We ran optB86b-vdW on tetragonal GaIn2PSb2 (I-4m2, No. 119) and found that its atomic volume is 30.1 A^3/atom. We ran PBEsol on rhombohedral SnSi4Ge5 (R3m, No. 160) and found that its atomic volume is 22.6 A^3/atom. When C15 CaPd2 (Fd-3m) (at 4.5 GPa) is calculated with SevenNet-l3i5 (machine-learned potential), the atomic volume is 18.6 A^3/atom. We ran PBEsol on orthorhombic AuCuBrI (Pmm2, No. 25) (at 4.5 GPa) and found that its atomic volume is 25.1 A^3/atom. When trigonal TaSiC2 (P3m1, No. 156) (P3m1 site ordering, fraction of unlike pairs = 12%) is calculated with PBEsol, the atomic volume is 12.1 A^3/atom. When monoclinic Zn2Mg3O5 (C2/m, No. 12) (-3% uniaxial strain parallel to [001]) is calculated with SevenNet-l3i5 (machine-learned potential), the atomic volume is 9.7 A^3/atom. When hexagonal tungsten triselenide (WSe3) (P6/mmm, No. 191) is calculated with PBE, the atomic volume is 32.8 A^3/atom. When SiO2 (P6222) (+2% uniaxial strain along [0001]) is calculated with PBEsol, the atomic volume is 13.9 A^3/atom. Experimentally, unstrained SiO2 (P6222) has a volume of 13.23 Å³/atom (diffraction). When monoclinic Sn2Hf2S7Te (Cm, No. 8) (at 4 GPa) is calculated with rev-vdW-DF2, the atomic volume is 22.6 A^3/atom. When orthorhombic Hg2CdSe3 (C222, No. 21) is calculated with MACE-MPA-0 (machine-learned potential), the atomic volume is 30.8 A^3/atom. When hexagonal Os2Zr (P6_3/mmc, No. 194) (at 1.5 GPa) is calculated with SevenNet-0 (machine-learned potential), the atomic volume is 17.0 A^3/atom. Experiment gives Os2Zr (P63/mmc) at ambient pressure a volume of 16.57 Å³/atom (diffraction). When tetragonal AgSe3 (P4/mmm, No. 123) is calculated with PBE+D3(BJ), the atomic volume is 21.5 A^3/atom. When cubic STO is calculated with CHGNet 0.3.0 (machine-learned potential), the atomic volume is 12.3 A^3/atom. In the lab, it shows a volume of 11.85 Å³/atom (diffraction). We ran PBE on Sc2AgTiN4 (P-6m2) and found that its atomic volume is 13.2 A^3/atom. We ran rigid-ion Morse (force field) on monoclinic BST50 (BaSrTi2O6) (Cm, No. 8) (remark: doubtful) and found that its atomic volume is 12.4 A^3/atom. We ran MACE-MPA-0 (machine-learned potential) on Ga6N5P (Cm) (+3% biaxial strain in the (001) plane) and found that its atomic volume is 13.6 A^3/atom. When monoclinic Ni2PtCoSi4 (Pm, No. 6) is calculated with SevenNet-l3i5 (machine-learned potential), the atomic volume is 12.8 A^3/atom. We ran PET-OMAD-S (machine-learned potential) on 4H-SiC (P63mc) and found that its atomic volume is 10.4 A^3/atom. In the lab, SiC (R3m) shows a volume of 10.33 Å³/atom (diffraction). We ran PBE on monoclinic InGa3As4 (Cm, No. 8) and found that its atomic volume is 25.1 A^3/atom. When monoclinic HgCd5S3Se3 (Cm, No. 8) (ε_biax = +1% in the (001) plane) is calculated with PBE, the atomic volume is 28.7 A^3/atom. When AgBiNCl (R3m) is calculated with rev-vdW-DF2, the atomic volume is 19.6 A^3/atom. When wurtzite zinc telluride is calculated with revPBE, the atomic volume is 30.2 A^3/atom. Experimentally, it has a volume of 27.59 Å³/atom (diffraction). We ran r²SCAN on orthorhombic TiNbTaN3 (Amm2, No. 38) and found that its atomic volume is 10.5 A^3/atom. We ran PBE on orthorhombic GaAl2PAs2 (Immm, No. 71) (at 2 GPa) and found that its atomic volume is 18.0 A^3/atom. We ran LDA on rhombohedral BiHg2Br (R-3m, No. 166) (at 2 GPa) and found that its atomic volume is 26.6 A^3/atom. When orthorhombic ZrHf2SiO8 (Pmm2, No. 25) is calculated with PBE, the atomic volume is 10.9 A^3/atom. When Heusler MnCo2Ga (Fm-3m) is calculated with MACE-MPA-0 (machine-learned potential), the atomic volume is 11.8 A^3/atom. When gamma′-Ni2Fe2N (ε_biax = +2.4% in the (001) plane) is calculated with PBE, the atomic volume is 11.1 A^3/atom. When monoclinic Al2CoIr (P2_1, No. 4) is calculated with PBE, the atomic volume is 13.4 A^3/atom. When PbSiGe2 (P3m1) (-2.4% uniaxial strain along [1-100]) is calculated with MACE-MPA-0 (machine-learned potential), the atomic volume is 26.3 A^3/atom. We ran PBEsol on MnPtAs (F-43m) (spins alternating (001) planes) and found that its atomic volume is 17.4 A^3/atom. When tetragonal In2KCAs (P4mm, No. 99) is calculated with PBEsol, the atomic volume is 25.7 A^3/atom.